{"formula": "SnGeSeTe", "sg": "Amm2", "case": "-2.25% biaxial strain in the (001) plane", "xc": "PBEsol", "calculated bandgap energy [eV]": 0.0}
{"formula": "AlGaInP3", "sg": "Cm, No. 8", "case": "+1.5% biaxial strain in the (100) plane", "xc": "PBE", "calculated bandgap energy [eV]": 1.3}
{"formula": "NaInClI", "sg": "R3m", "case": "at 2 GPa", "xc": "PBEsol", "volume per atom [Å3/atom]": 29}
{"formula": "ordered Si0.5Ge0.5O2", "sg": "P21, No. 4", "xc": "PBE+D3", "remark": "doubtful: it includes the strain energy of another functional's geometry", "ΔH_f [eV atom⁻¹]": -2.1}
{"formula": "Bi4GeTe7", "sg": "P-3m1, No. 164", "xc": "LDA", "volume per atom [Å3/atom]": 32}
{"formula": "NiAs-type MoN", "sg": "P63/mmc", "case": "-4.5% uniaxial strain along [1-100], other dimensions held", "xc": "PBE", "DOS near E_F (about ±0.2 eV) [states/eV per atom]": 0.480, "average Fermi velocity [10⁵ m/s]": 6.823, "total energy per atom referenced to zero strain [meV atom⁻¹]": 39.77, "uniaxial stress σ (positive in tension) [GPa]": -29.47}
{"formula": "ordered WS1.5Te0.5", "sg": "Imm2, No. 44", "case": "-1.2% biaxial strain in the (010) plane", "xc": "MACE-MPA-0+D3(BJ) (machine-learned potential)", "total energy per atom referenced to zero strain [meV atom⁻¹]": 3.915, "avg. in-plane stress (+ = tension) [GPa]": -2.711}
{"formula": "Ni3AgCuIn", "sg": "P-6m2", "xc": "PET-OMat-S (machine-learned potential)", "volume per atom [Å3/atom]": 14}
{"formula": "Al5BN6", "sg": "R3", "xc": "GLLB-SC", "calculated bandgap energy [eV]": 6.6}
{"formula": "MgZn3O4", "sg": "P3m1", "xc": "PBE0@PBE", "calculated min. direct gap [eV]": 3.730, "experiment": "MgZn3O4 (alloy, P63mc): band gap = 3.83 eV (film, optical absorption)"}
{"formula": "Sn5Si7", "sg": "P3m1", "case": "-1.6% biaxial strain in the (10-10) plane", "xc": "PBE", "unit cell dimension c [Å]": 20.47, "D_calc [g/cm^3]": 4.210, "mean distance to the closest neighbouring atom [Å]": 2.485, "smallest first-neighbour distance of tin [Å]": 2.574, "first-shell Sn bond distance (max.) [Å]": 2.830, "strain perpendicular to the (10-10) plane [%]": 1.194}
{"formula": "Ni3HgO4", "sg": "Pm-3n", "xc": "PET-OMat-S (machine-learned potential)", "bulk modulus K [GPa]": 96}
{"formula": "zirconium orthogermanate (ZrGeO4)", "sg": "P21, No. 4", "xc": "PBE", "CBM effective mass [m_0]": 0.57}
{"formula": "NiCoK2F6", "sg": "P4/mmm, No. 123", "case": "+1% biaxial strain in the (001) plane", "xc": "PBEsol", "remark": "doubtful: the cells may be in different spin or electronic states, so their differences needn't come from the stated change", "net spin moment [μB/atom]": 0.5}
{"formula": "MoSeTe", "sg": "P-6m2, No. 187", "xc": "PBEsol", "remark": "doubtful: the gap is so narrow that the bands may be inverted", "CBM effective mass [m_0]": 0.64}
{"formula": "ordered Ti0.75Zr0.25O2", "sg": "P-4m2, No. 115", "xc": "r2SCAN", "CBM effective mass [m_0]": 0.90}